Computed values

- orthorhombic NbMoRuCo in #47: DFT (PBEsol) longest center-to-vertex distance in the Co coordination polyhedron 2.749 angstrom
- tetragonal MgO (magnesium oxide) in #136, -2% uniaxial strain parallel to [001]: LAK volume per atom 12.3 Å³ per atom; vs experimental value: unstrained MgO (Fm-3m): volume = 9.35 Å³/atom (300 K, diffraction)
- Rb2SrSnIBr5 in Pmmm, at 2 GPa: SCAN calculated VBM–CBM gap 1.01 eV
- MAX-phase Ti2CGe: PET-OMat-S (machine-learned potential) volume per atom 13.4 Å³ per atom
- 4H-tin disulfide in #186: r²SCAN+D3(BJ) length of lattice vector a 3.658 angstrom, c-axis length 11.89 angstrom, density 4.404 g/cm^3, mean nearest-neighbour distance 2.568 angstrom; vs experimental value: a = 3.645 Å (4H); SnS2 (P-3m1): density = 4.5 g/cm³ (288 to 298 K)
- orthorhombic InGaAsSb in #25, (001) biaxial strain, ε = +2.4%: PBE+D3 volume per atom 30.0 Å³ per atom
- monoclinic Sb7GaAs8 in #6: DFT (r2SCAN) average DOS within approximately ±0.4 eV of the Fermi level 0.246 states/eV per atom
- Al3PAs2 in P3m1: DFT (r2SCAN) conduction-band effective mass 0.32 mₑ
- Cd3Zn2S3Se2 in Cm, +2.25% uniaxial strain along [001], other dimensions held: optB88-vdW calculated VBM–CBM gap 0.82 eV
- hexagonal SnC (tin carbide) in #194: PBE+D3(BJ) (remark: doubtful) c-axis length 8.047 angstrom
- cubic ordered In0.75Ga0.25P in #215: DFT (PBEsol) (remark: doubtful: it includes the strain energy of another functional's geometry) formation energy -0.23 eV atom⁻¹
- trigonal ordered Ge0.5625Si0.4375 in #156: HSE06@PBE (remark: doubtful: the step to a band edge, which was taken from another method's bands, may not hold here) calculated VBM–CBM gap 0.74 eV
- monoclinic ZrWO5 in #6, (001) biaxial strain, ε = -1%: rev-vdW-DF2 calculated VBM–CBM gap 0.85 eV
- rhombohedral Mn2Te3 in #148: DFT (PBEsol) formation energy -0.13 eV atom⁻¹
- trigonal GeSi2 in #164: DFT (PBE) conduction-band effective mass 0.29 mₑ
- trigonal AuAg2In in #156, (11-20) biaxial strain, ε = +2.4%: PET-OMat-S (machine-learned potential) volume per atom 19.8 Å³ per atom
- rhombohedral Al2RuFeO6 in #146, (0001) biaxial strain, ε = +1.5%: PET-OMat-S (machine-learned potential) strain energy 5.186 meV atom⁻¹, half-trace of the in-plane stress tensor (compression negative) 5.532 GPa
- monoclinic ordered Ge0.2Si0.8 in #8, (100) plane strained biaxially by +1%, remaining dimensions unchanged: PBE0@PBE calculated VBM–CBM gap 1.67 eV; vs experimental value: Ge0.2Si0.8 (alloy, amorphous): optical gap = 1.62 eV (film, hydrogenated (a-Si1-xGex:H), glow discharge)
- HfZrN2 in P-6m2: DFT (PBEsol) length of lattice vector a 3.143 angstrom, c-axis length 5.414 angstrom, density 10.67 g/cm^3, mean nearest-neighbour distance 2.258 angstrom
- In4AlP5 in R3m: GFN1-xTB (tight binding) (remark: without LO-TO splitting) highest optical phonon frequency at Γ 372 cm-1
- ZrS2 (zirconium disulfide), 2D sheet, lattice fixed to that of TaS2: DFT (PBE) (remark: doubtful) work function 5.71 eV
- orthorhombic Ta2TiSi6 in #21, -3% uniaxial strain parallel to [010]: MACE-MPA-0 (machine-learned potential) volume per atom 14.1 Å³ per atom
- monoclinic Sc4Ga3N7 in #8: DFT (PBEsol) volume per atom 10.5 Å³ per atom
- rhombohedral CaCeAl2O6 in #155, at a pressure of 2 GPa: SCAN calculated VBM–CBM gap 1.57 eV